monoclinic GdTaO4 (gadolinium tantalate) [No. 13], (010) slab, 5.5-Å-thick slab | DFT (r2SCAN) (remark: doubtful: it includes the strain energy of another functional's geometry) | surface energy 0.74 J/m2
rhombohedral SrNi2Ge(10-10) surface [No. 166], 9.4-Å-thick slab | HISS (remark: doubtful: it includes the strain energy of another functional's geometry) | surface energy 1.42 J/m2
rhombohedral ordered In0.25Al0.75Sb(11-20) surface [No. 160], 6.6-Å-thick slab | hybrid DFT (HSE06) | electron affinity 4.62 eV
CuAl2-type iron digermanide | BLYP | density of states within about 0.4 eV of the Fermi level 0.539 states/eV per atom | spin polarisation near the Fermi level -21.45 % | largest spin moment on one atom 1.311 μB; vs expt.: ordered moment 1.2 μB (for Fe)
YRu2GeP [I4mm], neutral Y vacancy, 25-atom cell, from the pure elements | PET-OMat-S (machine-learned potential) | formation energy 3.73 eV
orthorhombic Rb2PdSSe [No. 36] | DFT-PBEsol (remark: without LO-TO splitting) | highest zone-center phonon frequency 317 cm-1
trirutile-type MgBi2O6, Ir replacing Bi, sublattice concentration 1/8 | DFT (r2SCAN) (remark: doubtful) | substitution energy 0.37 eV
Sr3ScRhO6 [R-3c], In substituting for Sr, 1 in 12 | DFT (r2SCAN) | substitution energy 5.13 eV